Computed values

| Compound | Symmetry | System | Theory | Remark | Result | experiment |
|---|---|---|---|---|---|---|
| Ag3Zn | Pm-3m | (111) surface, 11.5 Å film | GGA-PBE | - | work function 4.5 eV | - |
| V2CSi | R-3m | (11-20)-oriented surface, thickness t = 8.6 Å | PET-OMAD-S (machine-learned potential) | - | surface energy 2.7 J m⁻² | - |
| sinoite (disilicon dinitride oxide) | - | (110)-oriented surface, thickness t = 9.4 Å | GGA-PBE | - | IP 6.7 eV | - |
| Co2AlBi | P21 | - | GGA-PBE | - | shortest nearest-neighbor distance 2.405 Å | - |
| T′-La2CuO4 | I4/mmm | (100) surface, 9.9 Å film | PET-OMat-S (machine-learned potential) | - | surface energy 0.9 J m⁻² | - |
| ZrWN2O2 | Pc | - | GGA-PBE | - | shear modulus (VRH average) 91.05 GPa; E_Hill 231.6 GPa | - |
| ordered Ge2.5Si1.5C | Cm | - | GGA-PBE | doubtful | D(E) averaged from about 0.2 eV below to about 0.2 eV above E_F 0.057 states/eV per atom | - |
| CoNiGeSi | Pmc21 | (010)-oriented surface, thickness t = 11.8 Å | r²SCAN | - | work function 4.3 eV | - |
| ordered In0.75Ga0.25Se0.75S0.25 | P3m1 | Ga-site Cd, (0001) biaxial strain ε_∥ = -1.6% (ordered-cell indexing), 1 of 4 sublattice sites | PBE+D3(BJ) | doubtful: the moment doesn't fit the electron count, so bands are partly filled on this k-mesh | net spin magnetic moment per cell 0.556 Bohr magnetons; highest spin magnetic moment among all atomic sites 0.033 Bohr magnetons | - |
| CrBr2Cl | - | freestanding sheet | PW91 | - | enthalpy of formation -1.1 eV/atom | - |
| PbNiI4 | C2/m | - | rev-vdW-DF2 | - | enthalpy of formation -0.6 eV/atom | - |
| Hf3InN4 | Pm-3m | Hf-site Sc, 1 of 24 replaced | GGA-PBEsol | doubtful | D(E) averaged from about 0.4 eV below to about 0.4 eV above E_F 0.348 states/eV per atom | - |
| InGa2AsSb2 | P3m1 | (11-20)-oriented surface, thickness t = 8.8 Å | GGA-PBE | - | surface energy 0.3 J m⁻² | - |
| columbite titanium dioxide | - | - | MACE-MPA-0 (machine-learned potential) | - | average volume per atom 11 Å³/atom | TiO2 (P42/mnm): volume 10.40 Å³/atom (diffraction) |
| ordered Ba2Mg0.5Zn0.5As2 | I222 | - | SCAN | - | calculated max. energy gap near E_F 0.998 eV; calculated energy gap between occupied and unoccupied states 0.998 eV | - |
| Be2Cu | Fd-3m | Pd substituting for Cu, 6.25% Pd | GGA-PBEsol | - | D(E) averaged from about 0.4 eV below to about 0.4 eV above E_F 0.160 states/eV per atom | - |